Compound, Symmetry, System, Functional, Remark, Result, observed
delafossite AgInO2, R-3m, +3.6% biaxial strain in the (0001) plane, PET-MAD-S 1.6 (machine-learned potential), -, volume 16 Å³ per atom, unstrained AgInO2 (R-3m): volume = 14.63 Å³/atom (diffraction)
AgCuRu, P3m1, -, PET-OMat-S (machine-learned potential), without LO-TO splitting, top optical phonon 221 cm⁻¹, -
CsCl-type TaW, -, -, PBEsol, -, "density of states within about 0.2 eV of the Fermi level 0.678 states/eV per atom; mean Fermi velocity 7.211 10⁵ m/s; Drude plasma energy (mean over directions) 8.242 eV; resistivity times mean free path, ρλ (mean over directions) 6.122 10⁻¹⁶ Ω m²", -
zinc metasilicate, R-3c, -, PBEsol, -, bulk modulus 126 GPa, "ZnSiO3 (ilmenite): bulk modulus = 216 GPa (K' assumed 4, static compression XRD)"